Formula & Symmetry & System & Method & Remark & Result & measured \\
\hline
Ga3 In3 O12 W1 & R3 & - & optB86b-vdW & - & electron effective mass 0.27 m_e & - \\
cubic Na₃Bi & - & - & LDA & - & mean atomic volume 25.9 Å³/atom & - \\
Co1 Fe3 Mn1 Ni1 & P4mm & - & PBEsol & doubtful & magnetic moment 1.01 μB per atom & - \\
ordered SnS₀.₅Se₁.₅ & - & isolated sheet & PBE & - & ionization potential (IP) 6.06 eV & - \\
ordered Ge₀.₁₂₅Si₀.₈₇₅ & R3m & +1.5% uniaxial deformation along [0001] & GFN1-xTB (tight binding) & doubtful: the gap is so narrow that the bands may be inverted & electron effective mass 0.31 m_e & - \\
Al1 Co1 Nb1 Ru1 & P4mm & +2% uniaxial deformation along [001] & SevenNet-0 (machine-learned potential) & doubtful: it relaxed to a cell whose proportions differ from the given one's by over 8% & ΔE vs. the undeformed cell 1.237 meV per atom; uniaxial stress σ (positive in tension) 1.461 GPa & - \\
ordered AlP₀.₅As₀.₅ & Pmn2₁ & - & r2SCAN+D3(BJ)-ATM & - & static εr 9.8 & - \\
wurtzite CdS & P6₃mc & - & PBEsol & doubtful & mean clamped-ion dielectric constant 6.420; mean long-wavelength refractive index 2.534 & electronic permittivity 5.2, refractive index 2.529 (wurtzite) \\
Hf1 O6 Sr2 Zr1 & P4/mmm & - & LDA & - & calculated band-gap energy 3.36 eV & - \\
Co1 Fe2 Mn1 & P4/mmm & - & MACE-MPA-0 (machine-learned potential) & without LO-TO splitting & maximum zone-center phonon frequency (no LO-TO splitting) 222 cm^-1 & - \\
Al6PAs2Sb3 & P3m1 & - & r2SCAN & - & bulk modulus K 65 GPa & - \\
alpha-cristobalite SiO₂ & - & - & PBE0@PBE & - & calculated smallest valence-to-conduction band gap at the same k-point 8.197 eV & SiO2 (P42/mnm): optical gap 8.75 eV (single crystal, 290 K, optical absorption threshold) \\